Q: What does GLLB-SC give for a sheet of SnSe (+1% biaxial strain in its plane) (remark: doubtful)?
A: The hole effective mass mh* harmonically averaged over directions is 0.126 m_e.

Q: What does PBE+D3(BJ) give for SnPtS4 in P2/m (+1% biaxial strain in the (100) plane) (remark: without LO-TO splitting)?
A: The highest Γ-point phonon frequency is 328 cm⁻¹.

Task: estimate the r2SCAN meta-GGA result for Ba2YNbO6 in Fm-3m (remark: doubtful).
Answer: hole effective mass mh* harmonically averaged over directions 1.451 m_e

Q: What does B3LYP give for tetragonal cobalt zinc telluride (CoZnTe₂) in P4̄m2 (biaxially strained by +3% in the (001) plane, cell otherwise fixed)?
A: The maximum local spin moment is 2.326 μB.

Task: estimate the PBE+D3 result for InAlPAs in P3m1.
Answer: computed smallest direct gap 0.686 eV

Task: estimate the PBE+D3(BJ) result for B32 LiAl (+2% uniaxial strain parallel to [001]).
Answer: minimum optical phonon frequency ω_min at the Γ point (imaginary modes negative) 285.7 cm⁻¹

Q: What does PBE+D3(BJ) give for trigonal WMoSSe₃ in P3m1?
A: The computed smallest direct gap is 1.028 eV.

Task: estimate the DFT (PBEsol) result for orthorhombic gallium indium arsenide (GaIn₂As₃) in Cmcm (under 3 GPa pressure).
Answer: lattice parameter along the a axis 4.105 Å, b-axis lattice constant 25.26 Å, c-axis length 5.532 Å, crystallographic density Dx 6.068 g/cm³, average distance from each atom to its closest neighbor 2.557 Å and shortest In–neighbor distance in the first coordination shell 2.653 Å

Task: estimate the r2SCAN meta-GGA result for a nanosheet of lead oxide (PbO) (remark: doubtful: two programs disagree under PBEsol).
Answer: computed band gap 2.92 eV

Q: What does PBE+D3 give for monoclinic gallium aluminum oxide (Ga₃AlO₆) in Cm?
A: The enthalpy of formation is -2.16 eV/atom.

Q: What does DFT (PBEsol) give for orthorhombic Ge₂ZrSiO₆ in Pmm2 (with the lattice vectors of Ge₂ZrTiO₆)?
A: The hole effective mass mh* harmonically averaged over directions is 0.690 m_e.

Task: estimate the DFT (PBEsol) result for cubic perovskite PbSnO₃ in Pm3̄m (under 5 GPa pressure).
Answer: atomic volume 13.1 Å³/atom
Measurements on PbSnO3 (Fd-3m) at ambient pressure find a volume of 15.39 Å³/atom (diffraction).